Calculated properties

Task: estimate the GGA-PBEsol result for Mo<sub>2</sub>NiW<sub>2</sub> (space group P1, triclinic) (+0.75% biaxial strain in the (001) plane) (remark: doubtful: it relaxed to a cell whose proportions differ from the given one's by over 8%).
Answer: electronic DOS in a window of about ±0.2 eV centered on the Fermi energy 1.025 states/eV per atom, strain-induced change in total energy 1.273 meV atom⁻¹ and mean in-plane normal stress in the tension-positive convention 2.062 GPa

Q: What does r²SCAN give for LaIrPd (space group Imma) (+1.5% biaxial strain in the (001) plane)?
A: The electronic DOS in a window of about ±0.2 eV centered on the Fermi energy is 0.597 states/eV per atom, the strain-induced change in total energy is 3.690 meV atom⁻¹ and the mean in-plane normal stress in the tension-positive convention is 1.953 GPa.

Task: estimate the r²SCAN result for Co<sub>4</sub>Fe<sub>3</sub>Ni<sub>3</sub> (space group P3m1, trigonal).
Answer: electronic DOS in a window of about ±0.2 eV centered on the Fermi energy 0.809 states/eV per atom, spin polarisation in the vicinity of the Fermi level -67.43 % and largest atomic spin magnetic moment 2.868 Bohr magnetons

Task: estimate the vdW-DF3-opt2 result for Al<sub>3</sub>Se<sub>2</sub>Te<sub>2</sub> (space group C2/m, monoclinic) (+0.75% biaxial strain in the (100) plane).
Answer: electronic DOS in a window of about ±0.2 eV centered on the Fermi energy 0.229 states/eV per atom

Q: What does HSE give for Hf2PtGe (space group P21/m)?
A: The electronic DOS in a window of about ±0.2 eV centered on the Fermi energy is 0.429 states/eV per atom.

Task: estimate the BEEF-vdW result for Cu<sub>3</sub>Te<sub>2</sub> (space group Cmcm, orthorhombic).
Answer: electronic DOS in a window of about ±0.2 eV centered on the Fermi energy 0.518 states/eV per atom

Measurements on Cu2Si2U (I4/mmm) find an ordered moment of 2 μB (for U, neutron powder diffraction).
Q: What does rVV10 give for Cu<sub>2</sub>Si<sub>2</sub>U (space group P4/nmm, tetragonal)?
A: The electronic DOS in a window of about ±0.2 eV centered on the Fermi energy is 1.106 states/eV per atom, the spin polarisation in the vicinity of the Fermi level is 70.32 % and the largest atomic spin magnetic moment is 1.929 Bohr magnetons.

Q: What does r²SCAN give for CrTa<sub>2</sub> (space group I4/mmm, tetragonal)?
A: The electronic DOS in a window of about ±0.2 eV centered on the Fermi energy is 1.118 states/eV per atom and the Fermi-surface average of v<sub>F</sub> is 3.808 10⁵ m/s.

Task: estimate the GGA-PBEsol result for Al<sub>4</sub>CaCdGe<sub>2</sub> (space group R-3m, rhombohedral) (on the lattice of CaCuAl4Ge2).
Answer: electronic DOS in a window of about ±0.2 eV centered on the Fermi energy 0.218 states/eV per atom

Q: What does MS-PBEl give for BInSb<sub>4</sub>Sc<sub>2</sub> (space group P-4m2, tetragonal)?
A: The electronic DOS in a window of about ±0.2 eV centered on the Fermi energy is 0.172 states/eV per atom.

Task: estimate the GGA-PBEsol result for ordered W<sub>0.25</sub>Mo<sub>0.75</sub> (space group P2<sub>1</sub>/m, monoclinic).
Answer: electronic DOS in a window of about ±0.2 eV centered on the Fermi energy 0.868 states/eV per atom

Task: estimate the r²SCAN result for Mg<sub>3</sub>Tm (space group Pm-3m, cubic).
Answer: electronic DOS in a window of about ±0.2 eV centered on the Fermi energy 2.624 states/eV per atom, Fermi-surface average of v<sub>F</sub> 1.782 10⁵ m/s, spin polarisation in the vicinity of the Fermi level -73.59 % and largest atomic spin magnetic moment 1.509 Bohr magnetons

Task: estimate the WC result for Cs<sub>2</sub>I<sub>6</sub>NaV (space group P-3m1, trigonal) (remark: doubtful: the average over energy may be far from the value at the Fermi level itself, and can even change the other way).
Answer: electronic DOS in a window of about ±0.2 eV centered on the Fermi energy 0.729 states/eV per atom

Task: estimate the r²SCAN result for a 2D sheet of Ga<sub>3</sub>Hg<sub>3</sub>Se<sub>4</sub>Te<sub>2</sub>.
Answer: electronic DOS in a window of about ±0.2 eV centered on the Fermi energy 0.236 states/eV per atom

Q: What does optB88-vdW give for Cu6SiGe (space group Pmm2) (-3% uniaxial strain along [100], other dimensions held)?
A: The electronic DOS in a window of about ±0.2 eV centered on the Fermi energy is 0.262 states/eV per atom.

Q: What does r²SCAN give for CrMn<sub>8</sub> (space group I4/mmm, tetragonal) (on the lattice of CrNi8) (remark: doubtful: a missing or small moment may come from starting with too little spin, or none)?
A: The electronic DOS in a window of about ±0.2 eV centered on the Fermi energy is 1.246 states/eV per atom.

Task: estimate the r²SCAN result for V2Ir3Ag (space group P4/mmm).
Answer: electronic DOS in a window of about ±0.2 eV centered on the Fermi energy 1.008 states/eV per atom

Task: estimate the GGA-PBEsol result for Mn<sub>6</sub>N (space group P-31m, trigonal).
Answer: electronic DOS in a window of about ±0.2 eV centered on the Fermi energy 1.067 states/eV per atom

Q: What does r2SCAN+rVV10 give for BiBr<sub>2</sub>I (space group P6<sub>3</sub>/mmc, hexagonal) (remark: doubtful)?
A: The electronic DOS in a window of about ±0.2 eV centered on the Fermi energy is 0.834 states/eV per atom.

Q: What does HSE give for NiSi (space group Pmmn) (+3.6% shear strain between [100] and [001])?
A: The electronic DOS in a window of about ±0.2 eV centered on the Fermi energy is 0.188 states/eV per atom and the Fermi-surface average of v<sub>F</sub> is 8.323 10⁵ m/s.

Task: estimate the LDA (VWN) result for PtCu3 (space group Pm-3m).
Answer: electronic DOS in a window of about ±0.2 eV centered on the Fermi energy 0.474 states/eV per atom

Task: estimate the LDA result for Mg2Ni2Si3 (space group C2/m) (+2% uniaxial strain along [100], other dimensions held).
Answer: electronic DOS in a window of about ±0.2 eV centered on the Fermi energy 0.301 states/eV per atom

Q: What does LDA give for Ge<sub>3</sub>Ni<sub>2</sub>PtSi<sub>3</sub> (space group Amm2, orthorhombic) (at 16 GPa) (remark: doubtful)?
A: The electronic DOS in a window of about ±0.2 eV centered on the Fermi energy is 0.366 states/eV per atom.

Task: estimate the r²SCAN result for ε-CW<sub>2</sub> (+1.6% uniaxial strain along [0001], other dimensions held).
Answer: electronic DOS in a window of about ±0.2 eV centered on the Fermi energy 0.569 states/eV per atom, strain-induced change in total energy 5.116 meV atom⁻¹ and tension-positive uniaxial stress 8.250 GPa